DFT results

GFN1-xTB (tight binding) run on monoclinic NbW₃S₄Se₄ [No. 6] finished: incompressibility = 57 GPa
DFT-PBE run on hexagonal TaNbN₂ [No. 187] finished: E_f = -1.1 eV atom⁻¹
vdW-DF2 run on orthorhombic MnCoPtNi [No. 47], +1.5% biaxial strain in the (001) plane finished: net spin moment = 1.6 μB per atom
DFT-PBE run on trigonal Fe₃Co₄Ni₂Si₃ [No. 164], +1% biaxial strain in the (0001) plane finished: lattice strain Δd/d0 of the (0001) planes = -0.917 %
DFT (r2SCAN) run on 4H-silicon carbide, started as P63mc (form 2) finished: E_f = -0.4 eV atom⁻¹; vs experiment: formation enthalpy -66.6 kJ/mol (4H)
DFT-PBEsol run on cubic cadmium indium sulfide finished: CBM effective mass = 0.11 m_0; vs experiment: electron mass 0.19 m_e (single crystal, density-of-states mass from Seebeck and Hall measurements)
DFT-PBEsol run on trigonal Ga₅AlP₄As₂ [No. 156], -1.6% uniaxial strain along [11-20] finished: volume = 21 Å3/atom
DFT-PBE run on La2TiCoS6 [Fm-3m] (remark: doubtful: it includes the strain energy of another functional's geometry) finished: E_f = -1.4 eV atom⁻¹
vdW-DF-C09 run on open-framework silicon (Si24) [No. 63] finished: shear modulus (VRH average) = 43.75 GPa, VRH-averaged elastic modulus E = 110.7 GPa, isotropic Poisson ratio (VRH) = 0.265, Vickers hardness predicted by an empirical model = 6.607 GPa, polycrystalline longitudinal elastic wave velocity vl = 8.060 km/s; vs experiment: Si (Fd-3m): shear modulus 64.1 GPa, Young's modulus 163 GPa, microindentation hardness 1150 kgf/mm², longitudinal speed of sound 8.929 km/s (298 K, quasi-isotropic); Si (cubic, Fd-3m): Poisson's ratio 0.28
CHGNet 0.3.0 (machine-learned potential) run on Ta2O5 [Cmmm], -1% uniaxial strain along [010] finished: minimum optical phonon frequency ω_min at the Γ point (imaginary modes negative) = -57.66 cm-1
SevenNet-l3i5 (machine-learned potential) run on monoclinic In₄GaP₄As [No. 8], -1% biaxial strain in the (001) plane finished: E_strain = 1.732 meV atom⁻¹, average in-plane stress (σxx + σyy)/2 (tensile > 0) = -1.075 GPa
PET-MAD-S 1.6+D3(BJ) (machine-learned potential) run on hexagonal Ge₃Si₃N₈ [No. 174], -1.5% biaxial strain in the (0001) plane finished: E_strain = 7.745 meV atom⁻¹, average in-plane stress (σxx + σyy)/2 (tensile > 0) = -7.403 GPa
DFT-PBE run on TiSnF₈, 2D form, -1% biaxial strain in its plane finished: E_strain = 2.499 meV atom⁻¹, mean normal membrane stress (tension positive) = -1.145 N/m
HSE06@PBE run on monoclinic GeSi₂O₆ [No. 5], +0.75% uniaxial strain along [001] finished: theoretical smallest direct gap = 6.670 eV
GFN1-xTB (tight binding) run on rutile (titanium dioxide), -3% biaxial strain in the (100) plane (remark: without LO-TO splitting) finished: ω_max(Γ) = 683 cm-1; vs experiment: unstrained TiO2 (rutile, P42/mnm): highest zone-centre phonon 826 cm⁻¹ (Raman-active B2g mode)
PBE+D3(BJ) run on monoclinic CuBiBr₂I₂ [No. 10], at 4.5 GPa (remark: doubtful) finished: harmonic mean of the directional hole effective masses = 0.771 m_0